First-principles data

In experiments on HfO2 (P21/c), the formation enthalpy is -1144.7 kJ/mol (monoclinic, 298 K). At the DFT-PBE level, monoclinic HfO2 (space group P21/c) (remark: doubtful: it includes the strain energy of another functional's geometry) shows an E$_{form}$ of -3.62 eV per atom. At the DFT-PBEsol level, the (100) Co$_2$NiSi$_6$ surface (space group I4/mmm) (7.6 Å thick layer) shows a mean density of states in a window of roughly ±0.2 eV centred on E$_F$ of 0.528 states/eV per atom. At the PBE+D3(BJ) level, a sheet of SrFI (space group P4/nmm) (2-layer-thick film) (remark: without LO-TO splitting) shows an ω$_{max}$(Γ) of 349 cm-1. At the DFT-PBEsol level, the (11$\bar{2}$0) ordered Ga$_{0.5}$Al$_{0.5}$N surface (space group P3m1) (9.5 Å thick layer) (remark: doubtful: it includes the strain energy of another functional's geometry) shows a surface energy per unit area of 2.09 J/m2. According to DFT-PBEsol, ordered Ga$_{0.5}$In$_{0.5}$As$_{0.5}$Sb$_{0.5}$ (space group R3m) has a mean density of states in a window of roughly ±0.2 eV centred on E$_F$ of 0.098 states/eV per atom. At the DFT-PBEsol level, WCrO$_6$ (space group Amm2) (remark: doubtful) shows a cell volume per atom of 13.4 A^3/atom. In the lab, Zr0.5Ti0.5O2 (alloy, Pbcn) shows a band gap of 3.65 eV (diffuse reflectance at room temperature). According to DFT-HSE06, ordered Zr$_{0.5}$Ti$_{0.5}$O$_2$ (space group I$\bar{4}$m2) has a theoretical electronic band gap of 3.61 eV. According to DFT-PBEsol, a neutral Te vacancy in PbTe (space group I4/mmm) (under +1% of biaxial strain in the (001) plane, 32-atom cell) has a mean outward displacement of first-shell atoms from the defect site of -0.105 angstrom and a largest host-atom relaxation distance of 0.542 angstrom. According to DFT-PBEsol, the (010) ordered Sb$_2$Se$_{1.5}$Te$_{1.5}$ surface (space group C2/m) (6.2 Å thick layer) (remark: doubtful: the gap is so narrow that the bands may be crossed or inverted) has a theoretical smallest direct gap of 0.033 eV. According to DFT-r2SCAN, the (10$\bar{1}$0) Ti$_3$Ta$_3$Ru$_4$Cu$_2$ surface (space group P$\bar{3}$m1) (11.4 Å thick layer) (remark: doubtful: it includes the strain energy of another functional's geometry) has a surface energy per unit area of 2.55 J/m2. At the PET-OMat-S (machine-learned potential) level, Mn substituting for Ta in Ta (space group Im-3m) (1 in 32) shows a ΔE$_{sub}$ of -0.04 eV. According to MACE-MPA-0 (machine-learned potential), the (0001) rhombohedral indium sesquioxide surface (4.9 Å thick layer) has a surface energy per unit area of 1.15 J/m2.